SrHfBi2Sb4 [P4/mmm, #123]
functional: DFT-PBEsol
E_form: -0.25 eV/atom

BiInSe3 [P21/m, #11], two-dimensional crystal, 1 layer
functional: PBE+D3
E_form: -0.40 eV/atom

rocksalt indium arsenide
functional: PBE+D3(BJ)
remark: doubtful: it includes the strain energy of another functional's geometry
E_form: -0.04 eV/atom
experimental value: InAs (F-43m): formation enthalpy = -60 kJ/mol (298 K, thermochemical tables)

AgGaBr4 [C2/m]
functional: PBE+D3(BJ)
E_form: -0.78 eV/atom

WSiC2 [Pmn21, #31]
functional: DFT-PBEsol
E_form: 0.34 eV/atom

C49-titanium disilicide
functional: DFT-PBEsol
E_form: -0.67 eV/atom
experimental value: TiSi2 (orthorhombic, Fddd): formation enthalpy = -42.9 kcal/mol

WMoO6 [Imma, #74]
functional: LAK
remark: doubtful: it includes the strain energy of another functional's geometry
E_form: -2.27 eV/atom

ZrV2W3Si3 [Amm2, #38]
functional: DFT (r2SCAN)
E_form: -0.34 eV/atom

CdMgZnO3 [P1, #1]
functional: DFT (LDA)
remark: doubtful: it includes the strain energy of another functional's geometry
E_form: -1.90 eV/atom

InAlAsSb [R3m]
functional: SevenNet-0 (machine-learned potential)
E_form: -0.22 eV/atom

InGa7Se8 [P-42m, #111]
functional: DFT (LDA)
remark: doubtful: it includes the strain energy of another functional's geometry
E_form: -0.39 eV/atom

Ni2AuSn [Cmcm, #63]
functional: vdW-DF-cx
remark: doubtful: it includes the strain energy of another functional's geometry
E_form: -0.09 eV/atom

ullmannite-type PdSbS
functional: DFT-PBE
E_form: -0.39 eV/atom

Pb4SnS3Te2 [I4mm, #107]
functional: DFT-PBE
E_form: -0.43 eV/atom

ZrPtSi [Pnma]
functional: DFT (r2SCAN)
remark: doubtful: it includes the strain energy of another functional's geometry
E_form: -1.22 eV/atom

boron nitride [P-6m2, #187], two-dimensional crystal, 1 layer
functional: DFT (LDA)
E_form: -1.66 eV/atom

Hf2TiN3 [C2/m, #12]
functional: DFT-PBEsol
E_form: -1.96 eV/atom

Ba2ZnS3 [Pnma, #62]
functional: DFT-PBE
E_form: -1.66 eV/atom

Sb4SeS5 [Cm, #8]
functional: PBEsol+D3
E_form: -0.38 eV/atom

O3-sodium cobalt oxide [R-3m, #166]
functional: revPBE
remark: doubtful: it includes the strain energy of another functional's geometry
E_form: -1.20 eV/atom

Mg4Ni3 [C2/m, #12]
functional: MACE-MPA-0 (machine-learned potential)
E_form: -0.06 eV/atom

Ru3Ni [Cmc21]
functional: DFT (r2SCAN)
remark: doubtful: it includes the strain energy of another functional's geometry
E_form: 0.12 eV/atom

zircon-type scandium phosphate [I41/amd, #141]
functional: SevenNet-0 (machine-learned potential)
E_form: -2.94 eV/atom

lanthanum niobate [P2/c, #13]
functional: DFT (r2SCAN)
E_form: -3.48 eV/atom

ScAlN2 [P4/mmm]
functional: PET-MAD-S 1.6 (machine-learned potential)
E_form: -1.67 eV/atom

rubidium hexafluorostannate [P-3m1, #164]
functional: DFT (r2SCAN)
remark: doubtful: it includes the strain energy of another functional's geometry
E_form: -2.99 eV/atom

IrPt3Ge2Si2 [Pm]
functional: PET-MAD-S 1.6 (machine-learned potential)
E_form: -0.59 eV/atom

WMoSi4 [P4/mmm, #123]
functional: DFT-PBEsol
E_form: -0.53 eV/atom

La5Sn3I [P63/mcm, #193]
functional: DFT (LDA)
remark: doubtful: it includes the strain energy of another functional's geometry
E_form: -0.93 eV/atom

sodium selenate [Fddd, #70]
functional: DFT-PBE
E_form: -1.15 eV/atom
experimental value: formation enthalpy = -254 kcal/mol, or -1.57 eV/atom (298 K)

Zn3CdTe4 [P-43m, #215]
functional: DFT-PBE
E_form: -0.45 eV/atom

GeBi2Te4 [R-3m, #166], two-dimensional crystal, 1 layer
functional: DFT (LDA)
E_form: -0.12 eV/atom